PET-OMat-S (machine-learned potential) gives BeSr2Sb2 (Cmc21, No. 36) a bulk modulus K of 32 GPa.

PBEsol gives VTi3Zr2O2 (Imm2, No. 44) a bulk modulus K of 163 GPa.

PET-MAD-S 1.6+D3(BJ) (machine-learned potential) gives Na2Be2AsP (C2/m) a bulk modulus K of 49 GPa.

PBEsol gives Al2PdZr (Cmcm, No. 63) a bulk modulus K of 136 GPa.

PBEsol gives Sr2K2AsPO8 (Amm2) a bulk modulus K of 66 GPa.

PBEsol predicts that TiNbF6 (Fm-3m) has a bulk modulus K of 106 GPa.

GFN1-xTB (tight binding) gives Al3PAs2 (P63mc) a bulk modulus K of 68 GPa.

PBEsol gives In2CN2O2 (P63/mmc, No. 194) a bulk modulus K of 141 GPa.

SevenNet-0+D3(BJ) (machine-learned potential) predicts that TaGaO4 (C2/m, No. 12) has a bulk modulus K of 173 GPa.

PET-OMAD-S (machine-learned potential) predicts that InB4PSbAs3 (P1) has a bulk modulus K of 109 GPa.

PET-OMAD-S (machine-learned potential) gives BaSi2 (P4332, No. 212) a bulk modulus K of 51 GPa. Measurements on BaSi2 (Pnma) find a bulk modulus of 27.9 GPa.

PET-OMat-S+D3(BJ) (machine-learned potential) gives Cs2SeCl4Br2 (I4/mmm, No. 139) a bulk modulus K of 12 GPa.

HSE12s predicts that HgCd2ZnS3Se (Pm, No. 6) has a bulk modulus K of 60 GPa.

MACE-MPA-0 (machine-learned potential) gives Zr2HfBa3O9 (P-3m1, No. 164) a bulk modulus K of 153 GPa.

PBEsol predicts that AlCuCo2 (Fm-3m, No. 225) has a bulk modulus K of 199 GPa.

PET-OMAD-S (machine-learned potential) predicts that Na2ZnSiS4 (I-4) has a bulk modulus K of 36 GPa.